Calculated properties

InGa₄AsSb₄ (R3m, No. 160); PET-OMat-S (machine-learned potential); bulk modulus 43 GPa
TiTaAgCu₂ (I4mm, No. 107); MACE-MPA-0 (machine-learned potential); elastic modulus C44 69.05 GPa; Voigt-Reuss-Hill Poisson ratio ν_VRH 0.354; aggregate compressional wave velocity V_P 4.136 km s⁻¹; S-wave velocity of the polycrystalline material 1.965 km s⁻¹; Θ_D (elastic) 264.9 K
Mn₂Co₂N (P4/mmm, No. 123), +1% biaxial strain in the (110) plane; DFT (PBEsol); cell length a 3.723 Å; c-axis length 3.695 Å; ρ 7.840 g/cm3; ⟨d_NN⟩ 2.006 Å; minimum first-shell coordination distance d_min of Co 1.847 Å; longest Co–neighbour distance in the first coordination sphere 2.653 Å
alpha-BiB₃O₆; DFT (PBEsol); lowest q = 0 optical phonon frequency ν_opt (minus sign if imaginary) 125.6 1/cm; relative permittivity ε_r (electronic contribution, averaged over directions) 3.495; mean long-wavelength refractive index 1.870 [experimental value: electronic permittivity = 2.9 (monoclinic, single crystal, along b, 300 K, polarized IR reflectivity), refractive index = 1.917 (single crystal, at 1064 nm, greatest principal value, 298 K)]
AgCuAl2S4 (I-4); DFT (PBEsol); calculated E_g^dir 1.628 eV
BaCaTi₂O₆ (P4/mmm, No. 123); SCAN (remark: doubtful: it includes the strain energy of another functional's geometry); ΔH_f -3.47 eV/atom
HfTiGe₂O₈ (Immm, No. 71); PET-OMAD-S (machine-learned potential); volume 10.4 Å³/atom
TaNb₂C₃ (Immm, No. 71), -1% biaxial strain in the (001) plane; PET-OMAD-S (machine-learned potential); strain-induced change in total energy 3.527 meV per atom; ⟨σ_∥⟩ (tension positive) -5.229 GPa
ordered CdTe₀.₅S₀.₅ (Cm, No. 8); GLLB-SC; calculated E_g^dir 1.627 eV
LaNiO3 (R-3c); DFT (r2SCAN); cell length a 5.430 Å; c-axis length 13.07 Å; ρ 7.331 g/cm3; ⟨d_NN⟩ 2.033 Å [experimental value: a = 5.451, c = 13.138 Å (300 K, powder XRD), density = 7.212 g/cm³ (perovskite, from unit-cell volume)]
wurtzite InAs (P63mc); DFT (PBEsol); volume 28.2 Å³/atom [experimental value: InAs (F-43m): volume = 27.79 Å³/atom (diffraction)]
Fe₃Co₅ (Pmm2, No. 25), +0.75% uniaxial strain along [001]; DFT (PBE); net magnetic moment μ 2.10 μB/atom
LaFeO3 (Pnma), +1.5% biaxial strain in the (010) plane; DFT (PBEsol); volume 11.4 Å³/atom [experimental value: unstrained LaFeO3 (Pnma): volume = 12.14 Å³/atom (275 K, diffraction)]
IrCu₂NiAl₄ (Pmm2, No. 25); SevenNet-l3i5 (machine-learned potential); ΔH_f -0.56 eV/atom
ScInAl₄N₆ (Cm, No. 8), +0.75% biaxial strain in the (010) plane; DFT (PBEsol); longest N–neighbour distance in the first coordination sphere 2.191 Å; strain perpendicular to the (010) plane -0.599 %
Ta₄Nb₃C₇ (R3̄m, No. 166); PET-MAD-S 1.6 (machine-learned potential); ΔH_f -0.72 eV/atom